Computed values

According to B1WC, C2H6N10O2 [P-1] (+2% biaxial strain in the (001) plane, other dimensions held) has a computed band gap of 4.67 eV.
According to PBEsol+DMFT, CrSn₂Te₂F₂ [P4̄m2] ((001) plane strained biaxially by +3%) (remark: not the ground state) has a computed band gap of 0.00 eV.
At the DFT (PBEsol) level, Ga₂TeSe₂ [P1] shows a computed band gap of 1.07 eV.
At the DFT (PBEsol) level, Sn₄CuPd₂Co [P3m1] (in the CoAu₂CuSn₄ lattice) shows a computed band gap of 0.00 eV.
According to WC, AlAgO₂ [P6₃/mmc] ([112̄0]–[11̄00] shear strain: +3.6%) has a computed band gap of 1.47 eV. Experiment gives AlAgO2 (Pna21) an optical gap of 2.8 eV (give or take 0.1, at an unstated temperature, by diffuse reflectance, on a powder).
According to LAK, NiAs-type NbS [P6₃/mmc] (uniaxially strained by -1.5% along [11̄00]) has a computed band gap of 0.00 eV.
At the DFT (PBEsol) level, Zn₂Mg₂PbSeTe₄ [Cm] shows a computed band gap of 1.09 eV.
According to hybrid DFT (HSE06), Hf6SnBi2 [P-62m] (P-62m order with 42% unlike pairs) has a computed band gap of 0.00 eV.